Crystal	Space group	System	expt.	Functional	Remark	Result
BaB2SnO6	R-3	-1% biaxial strain in the (0001) plane	-	mTASK	-	calculated energy gap 6.0 eV
ordered Mg$_{0.2}$Zn$_{0.8}$S$_{0.2}$Se$_{0.8}$	R3m, no. 160	3 GPa	-	DFT-LDA	-	volume per atom 21 Å³/atom
In$_{6}$P$_{3}$AsSb$_{2}$	P3m1, no. 156	uniaxially strained by -1.5% along [1-100]	-	r2SCAN+D3(BJ)-ATM+SOC	-	energy difference ΔE with respect to the unstrained lattice 1.502 meV/atom; uniaxial stress (tension positive) -1.107 GPa
ordered PbSn$_{0.5}$Ge$_{0.5}$As$_{2}$	I-4, no. 82	-	-	DFT (PBEsol)	doubtful: it relaxed to a cell whose proportions differ from the given one's by over 8%	volume per atom 27 Å³/atom
D03 Fe$_{3}$Si	-	ε = -3.6% along [110], all other strain components zero	-	DFT (PBEsol)	without LO-TO splitting	highest Γ-point phonon frequency 399 cm-1
PdGa2	Fm-3m	-	-	hybrid DFT (HSE06)	doubtful: it includes the strain energy of another functional's geometry	enthalpy of formation -0.5 eV atom⁻¹
In$_{5}$AlP$_{4}$As$_{2}$	P3m1, no. 156	ε$_{biax}$ = +2.4% in the (0001) plane	-	PET-MAD-S 1.6 (machine-learned potential)	-	min. optical phonon freq. at Γ (imag. as negative) 32.87 cm-1
ordered Cd$_{0.2}$Mg$_{0.6}$Zn$_{0.2}$S$_{0.4}$Te$_{0.6}$	Cm, no. 8	-	-	DFT (r2SCAN)	-	volume per atom 28 Å³/atom
PbZnSe$_{2}$	Cm, no. 8	same cell size and shape as CdZnSe$_{2}$	-	hybrid DFT (HSE06)	-	min. optical phonon freq. at Γ (imag. as negative) 39.91 cm-1
ordered KSn$_{0.5}$Ge$_{0.5}$Br$_{3}$	R3, no. 146	-	-	DFT (r2SCAN)	-	enthalpy of formation -1.3 eV atom⁻¹
LaCu$_{3}$	R-3m, no. 166	same cell size and shape as SrCu$_{3}$	-	DFT (PBEsol)	-	basal-plane resistivity due to electron-phonon scattering at 300 K 31.33 μΩ·cm; phonon-limited electrical resistivity ρ$_{c}$ at 300 K 68.16 μΩ·cm; electron-phonon coupling parameter 0.669; average distance an electron travels between collisions at 300 K 3.318 nm
Mg$_{3}$In$_{2}$Se$_{6}$	R3, no. 146	-	-	LDA+U	-	electron effective mass m* 0.14 mₑ
body-centered tetragonal ZnO	-	-	ZnO (P63mc): band gap 3.4 eV	hybrid DFT (HSE06)	-	calculated min. direct gap 2.345 eV
NaPSe2	R-3m	-	-	PET-OMat-S (machine-learned potential)	-	volume per atom 22 Å³/atom
Cu$_{2}$Bi$_{2}$O$_{2}$SSe	P4mm, no. 99	-	-	rVV10	without LO-TO splitting	highest Γ-point phonon frequency 409 cm-1
Sc$_{6}$NiRu$_{2}$Ir$_{3}$	C2/m, no. 12	-	-	CHGNet 0.3.0 (machine-learned potential)	-	volume per atom 17 Å³/atom
La$_{4}$AgAl	P4/mmm, no. 123	-	-	DFT (PBEsol)	-	average DOS within approximately ±0.4 eV of the Fermi level 1.107 states/eV per atom
TiRuIrAl	F-43m	-	-	WC	doubtful: the gap is so narrow that the bands may be crossed or inverted	calculated min. direct gap 0.363 eV
SrS2	I4/mcm	-	-	HSE06+BSE	-	E$_{B}$ of the lowest-lying direct exciton 0.464 eV; n(589 nm) with excitonic effects 2.451
Rb$_{2}$SeCl$_{4}$I$_{2}$	I4/m, no. 87	-	-	DFT (r2SCAN)	-	ε$_{s}$ 9
1T-VSe$_{2}$	-	uniaxially strained by -1% along [0001]	-	r2SCAN+D3(BJ)	-	net magnetic moment μ 0.4 μ_B/atom
Ag$_{5}$In	R32, no. 155	-	-	DFT (PBEsol)	-	ρλ perpendicular to the c-axis 11.51 10⁻¹⁶ Ω m²; c-axis resistivity–mean free path product 10.06 10⁻¹⁶ Ω m²; ν$_{VRH}$ 0.379; polycrystalline P-wave velocity 3.777 km s⁻¹; transverse acoustic velocity v$_{T}$ in polycrystalline form 1.669 km s⁻¹; θ$_{D}$ from elastic constants 216.8 K
sulvanite-type Cu3VTe4	P-43m	-	-	DFT (PBEsol)	-	K$_{0}$ 35 GPa
Si$_{5}$C	I-4m2, no. 119	-	-	GFN1-xTB (tight binding)	-	average DOS within approximately ±0.2 eV of the Fermi level 0.064 states/eV per atom